ε-titanium monoxide | SevenNet-0 (machine-learned potential) | volume: 11 Å³/atom; vs measured: TiO (Fm-3m): volume 9.89 Å³/atom (diffraction)